1. K₂MgGeSe₃S (space group Cm): MS-B86bl hole mass (harmonic mean over directions) 0.948 m_e, energy of mixing from K2MgGeSe4 and K2MgGeS4 in the I-42m structure 2.492 meV/atom
2. SiGe₄C (space group P3m1), +0.75% [11̄00] uniaxial strain: HSE density of states within about 0.2 eV of the Fermi level 0.057 states/eV per atom, energy relative to the unstrained cell 0.456 meV/atom, uniaxial stress, positive in tension 1.067 GPa
3. δ′-niobium(III) nitride (space group P6₃/mmc), +0.8% [0001] uniaxial strain: r2SCAN+rVV10 volume 11 Å³ per atom [measured: unstrained NbN (P63/mmc): volume = 10.55 Å³/atom (diffraction)]
4. LaFCl₂ (space group R3m): HSE06+D3(BJ) computed band gap 5.8 eV
5. CsGeAs (space group P3m1): GGA-PBEsol lowest optical phonon at the zone centre (negative if imaginary) 66.54 cm⁻¹
6. CsVI₃ (space group P6₃/mmc): GGA-PBEsol (remark: not the ground state; without LO-TO splitting) highest zone-center phonon frequency 243 cm⁻¹
7. BeCdGe₂P₄ (space group I4̄): HSE computed smallest direct gap 2.005 eV, hole mass (harmonic mean over directions) 0.252 m_e, shear modulus (Hill average) 52.46 GPa, Young's modulus (Hill average) 129.9 GPa, elastic constant C11 131.4 GPa, elastic constant C12 56.35 GPa
8. fluorite-type AuIn₂, +0.75% [110] uniaxial strain: r²SCAN lowest optical phonon at the zone centre (negative if imaginary) 112.8 cm⁻¹